Within HSE06, triclinic TlSbS2 (remark: of the electrons alone, at long wavelengths) is found to have a refractive index of 2.73 and a birefringence of 0.634.
Within revPBE+D3, montebrasite (LiAl(PO4)(OH)) is found to have a formation energy of -2.31 eV/atom.
Au2HfAl (Fm-3m, no. 225) was studied in LAK, where its lattice constant a equals 6.641 Å. In the lab, it shows a = 6.55 Å (Cu2AlMn type, from two-phase alloy of this nominal composition, X-ray powder diffraction).
Ba3Cr2O8 (R-3m, no. 166) was studied in r2SCAN+D3, where its volume equals 15.5 Å³/atom. Experimentally, it has a volume of 15.68 Å³/atom (296 K, diffraction).
orthorhombic BiTaO4 was studied in vdW-DF2, where its volume equals 15.0 Å³/atom. When it is measured, the volume is 13.72 Å³/atom (diffraction).
LiNO3 (R-3c) was studied in r2SCAN+rVV10, where its formation energy equals -1.09 eV/atom. As measured, it has a formation enthalpy of -483.1 kJ/mol (298 K).
Ba2GdNbO6 double perovskite (I4/m, no. 87) was studied in r2SCANh, where its magnetic moment equals 0.70 μB/atom.
3R-ZrCl2 was studied in vdW-DF-cx, where its volume equals 21.3 Å³/atom. When ZrCl2 (R3m) is measured, the volume is 21.33 Å³/atom (diffraction).
RbTi2(PO4)3 (R-3c) was studied in PBE, where its bulk modulus equals 115 GPa. Measurements on RbTi2(PO4)3 (R-3c) find a bulk modulus of 104 GPa (R-3c, single crystal, high-pressure single-crystal XRD).
natrotantite (Na2Ta4O11) was studied in HSE06, corrected for spin-orbit coupling, where its theoretical least direct gap equals 5.15 eV. Experimentally, Na2Ta4O11 (R-3c) has a smallest direct gap of 4.5 eV (powder, UV-vis diffuse reflectance).
sodalite-type Ca4Al6WO16 (I-43m, no. 217) was studied in HSE06, where its isotropic shear modulus equals 37.5 GPa, its isotropic Young's modulus equals 98.7 GPa, its isotropic Poisson's ratio equals 0.315, its elastic constant C11 equals 116 GPa, its elastic constant C12 equals 75.3 GPa and its elastic constant C13 equals 75.3 GPa.
Within r2SCAN, La3Te4 (I-43d) is found to have a volume of 32.8 Å³/atom. Experiment gives La3Te4 (I-43d) a volume of 31.88 Å³/atom (diffraction).